Simulation summary

compound & space group & experimental value & functional & volume per atom [A^3/atom] \\
\hline
Na2FeAlMo2O10 & P-6m2 & - & r2SCAN & 13.1 \\
Ir5Bi & #2 & - & r2SCAN & 17.6 \\
YTaF8 & #89 & - & r2SCAN+rVV10 & 11.2 \\
BaN2 & #15 & volume 18.39 Å³/atom (295 K, diffraction) & r2SCAN & 18.6 \\
MgCo3Zn2 & #12 & - & r2SCAN & 13.4 \\
LiNi2O(PO4) & #9 & - & r2SCAN+U & 10.2 \\
SrAl3B & #123 & - & r2SCAN & 18.1 \\
ZrMnFe & #115 & - & r2SCAN & 15.4 \\